First-principles data

When trigonal In₂AuP₃ (indium gold phosphide) (space group P3m1, No. 156) is calculated with DFT (PBEsol), the V/N is 23.6 Å^3/atom.

When Ga2TeSe (space group P63mc) is calculated with r²SCAN+rVV10, the V/N is 27.5 Å^3/atom.

When triclinic NaFe₄V₃O₁₂ (sodium iron vanadium oxide) (space group P1̄, No. 2) is calculated with PBE+U, the V/N is 10.5 Å^3/atom.

When HfZr3O8 (space group Pmm2) (+0.8% biaxial strain in the (100) plane) is calculated with r2SCAN meta-GGA, the V/N is 11.3 Å^3/atom.

When FeNiC2O6 (space group R-3) is calculated with DFT (PBE) (remark: not the ground state), the V/N is 9.6 Å^3/atom.

Experiment gives GeO2 (P3221) a volume of 13.54 Å³/atom (298 K, diffraction). When alpha-quartz GeO2 (space group P3221) is calculated with DFT (PBE), the V/N is 14.2 Å^3/atom.

When WCrO6 (space group Pm) is calculated with PBE+D3(BJ), the V/N is 14.9 Å^3/atom.

In experiments on Ag (Fm-3m), the volume is 16.87 Å³/atom (diffraction). We ran CHGNet 0.3.0 (machine-learned potential) on body-centered cubic metallic silver and found that its V/N is 18.0 Å^3/atom.

When orthorhombic intermetallic MnFePtNi (space group Pmmm, No. 47) (-1% isotropic strain within the (100) plane) is calculated with MACE-MPA-0 (machine-learned potential) (remark: not the ground state), the V/N is 13.0 Å^3/atom.

We ran PET-MAD-S 1.6 (machine-learned potential) on Cs6ZnSnS6 (space group Cm) (-1.2% biaxial strain in the (100) plane) and found that its V/N is 36.2 Å^3/atom.

We ran revPBE on BaCaNb2O6 (space group P4/mmm) and found that its V/N is 13.8 Å^3/atom.

When LiAgGa2 (space group P2/m) is calculated with DFT (PBEsol), the V/N is 15.7 Å^3/atom.